Task: estimate the PBE result for WVTiGe<sub>6</sub> (space group P2, monoclinic) (+1.2% [010] uniaxial strain).
Answer: unit cell dimension a 4.871 Å, length of lattice vector b 6.781 Å, c-axis length 4.881 Å, density ρ 8.533 g/cm^3, average nearest-neighbor distance ⟨d<sub>NN</sub>⟩ 2.650 Å and minimum first-shell distance around Ti 2.676 Å

Task: estimate the PBEsol result for MoZr<sub>2</sub>N<sub>3</sub> (space group P-3m1, trigonal) (-0.8% [0001] uniaxial strain).
Answer: unit cell dimension a 3.190 Å, c-axis length 7.510 Å, density ρ 8.041 g/cm^3, average nearest-neighbor distance ⟨d<sub>NN</sub>⟩ 2.213 Å, minimum first-shell distance around Zr 2.223 Å and longest Zr bond length in the first coordination shell 2.271 Å

Q: What does PBEsol give for Zn<sub>2</sub>Hg<sub>3</sub>Cd<sub>3</sub>Se<sub>8</sub> (space group Cmm2, orthorhombic) (+0.8% equibiaxial strain in (001))?
A: The unit cell dimension a is 8.534 Å, the length of lattice vector b is 8.534 Å, the c-axis length is 11.83 Å, the density ρ is 6.559 g/cm^3, the average nearest-neighbor distance ⟨d<sub>NN</sub>⟩ is 2.530 Å and the minimum first-shell distance around Zn is 2.461 Å.

Q: What does LDA give for ordered Ge<sub>1.5</sub>Si<sub>1.5</sub>C (space group P3m1, trigonal)?
A: The unit cell dimension a is 3.645 Å, the c-axis length is 11.84 Å, the density ρ is 3.975 g/cm^3 and the average nearest-neighbor distance ⟨d<sub>NN</sub>⟩ is 2.125 Å.

Task: estimate the PBE+D3(BJ) result for MoWS<sub>3</sub>Se (space group P3m1, trigonal).
Answer: unit cell dimension a 3.181 Å, c-axis length 12.27 Å, density ρ 7.026 g/cm^3 and average nearest-neighbor distance ⟨d<sub>NN</sub>⟩ 2.425 Å

Q: What does PBEsol give for hexagonal zinc monoselenide?
A: The unit cell dimension a is 3.980 Å, the c-axis length is 6.540 Å, the density ρ is 5.345 g/cm^3 and the average nearest-neighbor distance ⟨d<sub>NN</sub>⟩ is 2.441 Å.
In experiments on ZnSe (P63mc), a = 3.98, c = 6.53 Å (wurtzite) and the density is 5.26 g/cm³ (wurtzite, 300 K).

Task: estimate the PBEsol result for Al<sub>2</sub>InSb<sub>3</sub> (space group I-4m2, tetragonal).
Answer: unit cell dimension a 4.446 Å, c-axis length 18.81 Å, density ρ 4.769 g/cm^3 and average nearest-neighbor distance ⟨d<sub>NN</sub>⟩ 2.700 Å

Q: What does r2SCAN give for ordered Ge<sub>0.25</sub>Si<sub>0.75</sub> (space group P3m1, trigonal)?
A: The unit cell dimension a is 3.866 Å, the c-axis length is 6.393 Å, the density ρ is 3.149 g/cm^3 and the average nearest-neighbor distance ⟨d<sub>NN</sub>⟩ is 2.369 Å.

Task: estimate the PBEsol result for TaVO5 (space group C2/m).
Answer: unit cell dimension a 10.42 Å, length of lattice vector b 5.094 Å, c-axis length 10.21 Å, density ρ 4.365 g/cm^3, average nearest-neighbor distance ⟨d<sub>NN</sub>⟩ 1.825 Å and angle between the a and c axes of the conventional cell 118.8 deg

Task: estimate the r2SCAN result for Ga<sub>2</sub>Sc<sub>2</sub>Mg (space group P4/mbm, tetragonal) (+1.5% equibiaxial strain in (001)).
Answer: unit cell dimension a 7.297 Å, c-axis length 3.768 Å, density ρ 4.199 g/cm^3, average nearest-neighbor distance ⟨d<sub>NN</sub>⟩ 2.715 Å, minimum first-shell distance around Ga 2.534 Å and longest Ga bond length in the first coordination shell 2.904 Å
As measured, unstrained Ga2Sc2Mg (P4/mbm) has a = 7.158, c = 3.917 Å (293 K, diffraction).

Task: estimate the PBE result for PdCs<sub>2</sub>I<sub>2</sub>F<sub>4</sub> (space group C2/m, monoclinic) (-1% [010] uniaxial strain) (remark: doubtful: the cell may not be fully relaxed).
Answer: unit cell dimension a 10.88 Å, c-axis length 8.849 Å, density ρ 4.059 g/cm^3, average nearest-neighbor distance ⟨d<sub>NN</sub>⟩ 2.412 Å, minimum first-shell distance around Pd 1.983 Å and longest Pd bond length in the first coordination shell 1.983 Å

Task: estimate the PBE+U result for TiNi<sub>3</sub>Cs<sub>2</sub>F<sub>12</sub> (space group R-3m, rhombohedral).
Answer: unit cell dimension a 7.374 Å and c-axis length 18.63 Å

Task: estimate the PBEsol result for ZnCdO2 (space group P4/mmm) (at 6 GPa).
Answer: unit cell dimension a 3.168 Å, c-axis length 4.468 Å, density ρ 7.767 g/cm^3, average nearest-neighbor distance ⟨d<sub>NN</sub>⟩ 2.234 Å, minimum first-shell distance around O 2.234 Å and longest O bond length in the first coordination shell 2.240 Å

Task: estimate the PBE result for Bi<sub>6</sub>Fe<sub>2</sub>MnDy<sub>18</sub> (space group Amm2, orthorhombic).
Answer: unit cell dimension a 4.217 Å, length of lattice vector b 43.33 Å and c-axis length 8.333 Å

Q: What does PBE give for ordered CdSe<sub>0.75</sub>Te<sub>0.25</sub> (space group P3m1, trigonal) (+2.4% equibiaxial strain in (0001))?
A: The unit cell dimension a is 4.568 Å, the c-axis length is 14.29 Å, the density ρ is 5.237 g/cm^3, the average nearest-neighbor distance ⟨d<sub>NN</sub>⟩ is 2.719 Å, the minimum first-shell distance around Se is 2.692 Å and the longest Se bond length in the first coordination shell is 2.747 Å.

Q: What does PBE give for SnZnPt<sub>6</sub> (space group P4/mmm, tetragonal)?
A: The unit cell dimension a is 5.648 Å, the c-axis length is 3.997 Å, the density ρ is 17.64 g/cm^3, the average nearest-neighbor distance ⟨d<sub>NN</sub>⟩ is 2.793 Å, the minimum first-shell distance around Sn is 2.824 Å and the longest Sn bond length in the first coordination shell is 2.853 Å.

Task: estimate the r2SCAN result for IrRu<sub>5</sub> (space group R32, rhombohedral).
Answer: unit cell dimension a 4.701 Å, c-axis length 12.85 Å, density ρ 14.13 g/cm^3, average nearest-neighbor distance ⟨d<sub>NN</sub>⟩ 2.651 Å, minimum first-shell distance around Ru 2.650 Å and longest Ru bond length in the first coordination shell 2.716 Å

Task: estimate the PBEsol result for vacancy-ordered double perovskite cesium titanium(IV) chloride.
Answer: unit cell dimension a 10.18 Å, density ρ 3.317 g/cm^3, average nearest-neighbor distance ⟨d<sub>NN</sub>⟩ 2.621 Å, minimum first-shell distance around Cl 2.340 Å and longest Cl bond length in the first coordination shell 2.340 Å
Experiment gives it a = 10.24 Å and a density of 3.28 g/cm³ (298 K).

Task: estimate the PBE result for Au<sub>5</sub>In<sub>3</sub>O<sub>4</sub> (space group C2/m, monoclinic) (remark: doubtful).
Answer: unit cell dimension a 13.08 Å

Q: What does PBE give for ordered Na<sub>0.25</sub>Rb<sub>0.75</sub>H (space group Pmmm, orthorhombic) (-0.5% [010] uniaxial strain)?
A: The unit cell dimension a is 4.018 Å, the length of lattice vector b is 5.809 Å, the c-axis length is 8.241 Å, the density ρ is 2.447 g/cm^3, the average nearest-neighbor distance ⟨d<sub>NN</sub>⟩ is 2.782 Å and the minimum first-shell distance around Rb is 2.808 Å.

Q: What does PBE+D3(BJ) give for W<sub>2</sub>Nb<sub>2</sub>S<sub>7</sub>Se (space group P3m1, trigonal) (-3% [1-100] uniaxial strain)?
A: The unit cell dimension a is 3.171 Å, the c-axis length is 24.26 Å, the density ρ is 6.606 g/cm^3, the average nearest-neighbor distance ⟨d<sub>NN</sub>⟩ is 2.423 Å, the minimum first-shell distance around Se is 2.556 Å and the longest Se bond length in the first coordination shell is 2.575 Å.

Q: What does PBE give for InNiZr<sub>2</sub>Li (space group Cmmm, orthorhombic) (+1% equibiaxial strain in (001))?
A: The unit cell dimension a is 10.23 Å, the length of lattice vector b is 10.53 Å, the c-axis length is 3.468 Å, the density ρ is 6.451 g/cm^3, the average nearest-neighbor distance ⟨d<sub>NN</sub>⟩ is 2.644 Å and the minimum first-shell distance around Zr is 2.545 Å.

Task: estimate the PBEsol result for CuInO (space group P2/c, monoclinic) (+4.5% [100] uniaxial strain).
Answer: unit cell dimension a 4.944 Å, length of lattice vector b 6.506 Å, c-axis length 6.536 Å, density ρ 6.357 g/cm^3, average nearest-neighbor distance ⟨d<sub>NN</sub>⟩ 1.980 Å and minimum first-shell distance around Cu 1.805 Å

Q: What does PBE give for Nd3MnGaS7 (space group P63)?
A: The unit cell dimension a is 10.02 Å and the c-axis length is 6.157 Å.
As measured, Nd3MnGaS7 (P63) has a = 9.91, c = 6.07 Å.